Computed values

We ran r²SCANh on wolframite-type manganese molybdate and found that its site-resolved spin magnetic moment of Mn is 4.09 μ_B.
We ran r²SCAN+rVV10 on chromium aluminum carbide MAX phase and found that its atomisation energy per atom is 4.88 eV atom⁻¹.
When Li2Pd3B (space group P4_332) is calculated with AM05, the formation energy from the elements is -0.44 eV atom⁻¹.
We ran r²SCANh on PbCl2-type thorium(IV) sulfide and found that its formation energy from the elements is -2.36 eV atom⁻¹. When ThS2 (Pnma) is measured, the formation enthalpy is -627.6 kJ/mol (orthorhombic, 298 K).
When sodium ferrite (NaFeO2) (space group Pna2_1) is calculated with LAK (remark: in its own antiferromagnetic order), the net magnetization is 0.00 μB/atom. In experiments on NaFeO2 (R-3m), the saturation moment per atom is 1.25 μB (in a saturating field, pulsed-field magnetization to 25 T).
When Ba3Dy2P4S16 (space group Pbcn) is calculated with B3LYP (remark: 4f levels left out), the calculated minimum direct band gap is 3.87 eV.
We ran GGA-PBE on FeB-type MnB (space group Pnma) and found that its a-axis length is 5.439 Å and its c-axis lattice parameter is 4.110 Å. Measurements on MnB (Pnma) find a = 5.58, b = 2.98, c = 4.15 Å (room-temperature XRD, on the paper's own axes).
We ran RPBE on osmium digermanide (OsGe2) (space group C2/m) and found that its a-axis length is 9.140 Å, its cell length b is 3.150 Å, its c-axis lattice parameter is 7.799 Å and its angle β between lattice vectors a and c is 119.18 degrees.